Computed values

| formula | observed | functional | cell volume per atom [Å³/atom] |
|---|---|---|---|
| beta-NaS | NaS (R-3m): volume = 26.23 Å³/atom (diffraction) | CHGNet 0.3.0 (machine-learned potential) | 23.1 |